Calculated properties

| Compound | Space group | Case | Functional | Remark | Result | observed |
|---|---|---|---|---|---|---|
| K$_2$O | Pnma | - | AM05 | - | computed band gap 2.36 eV | - |
| Ti2Mg5 | R-3m | - | MACE-MPA-0 (machine-learned potential) | without LO-TO splitting | highest optical phonon frequency at Γ 259 cm^-1 | - |
| MnEr$_2$BaO$_5$ | Immm | - | rigid-ion Morse (force field) | - | volume per atom 14.2 A^3/atom | - |
| CuInHf2O6 | R3 | - | MACE-MPA-0 (machine-learned potential) | - | volume per atom 12.8 A^3/atom | - |
| C$_{14}$H$_{12}$F$_{12}$I$_2$N$_2$ | P-1 | at 6 gigapascals | rVV10 | doubtful | hole effective mass (harmonic mean over directions) 2.823 m_0 | - |
| rock-salt ScN | - | (001) biaxial strain, ε = +0.5% | MACE-MPA-0 (machine-learned potential) | - | volume per atom 11.6 A^3/atom | unstrained ScN (Fm-3m): volume 10.94 Å³/atom (diffraction) |
| Y$_2$CN$_2$O$_2$ | P6$_3$/mmc | - | MACE-MPA-0 (machine-learned potential) | - | volume per atom 14.3 A^3/atom | - |
| In$_4$AgNi$_2$ | R-3m | - | MACE-MPA-0 (machine-learned potential) | - | bulk modulus K 62 GPa | - |
| Sn$_4$LaSr | P2/m | - | WC | - | formation enthalpy -0.56 eV/atom | - |
| Nb$_2$LiNaS$_4$ | P-3m1 | - | rVV10 | - | bulk modulus K 79 GPa | - |
| Zr$_2$WNbS$_8$ | P3m1 | - | HSE06+D3(BJ) | - | volume per atom 19.2 A^3/atom | - |
| AlCs$_2$H$_4$F | P4/mmm | - | r²SCAN | - | optical absorption threshold at 10 per micron 4.706 eV; optical reflectance for 589 nm light 6.928 %; real refractive index (589 nm) 1.714; extinction coefficient at 589 nm 0.000; real refractive index (193 nm) 1.791; extinction coefficient at 193 nm 0.525 | - |
| Co$_6$Ir$_3$MoNb$_2$ | Pmmm | (001) biaxial strain, ε = -1.2% | GGA-PBEsol | - | distance from Nb to its farthest first-shell neighbor 2.694 Å; out-of-plane strain normal to (001) 1.129 % | - |
| Sn$_2$InAu$_8$ | C2/m | (001) biaxial strain, ε = -1.5% | GGA-PBEsol | - | volume per atom 18.6 A^3/atom | - |
| CrRh6Ru | P4/mmm | - | GGA-PBEsol | - | formation enthalpy -0.03 eV/atom | - |
| cubic double perovskite NbAlSr$_2$O$_6$ | - | - | GGA-PBEsol | - | isotropic Poisson ratio (VRH) 0.241; longitudinal wave velocity of the polycrystalline aggregate 7.732 km/s; transverse acoustic velocity v$_T$ in polycrystalline form 4.515 km/s; θ$_D$^el 656.3 K | - |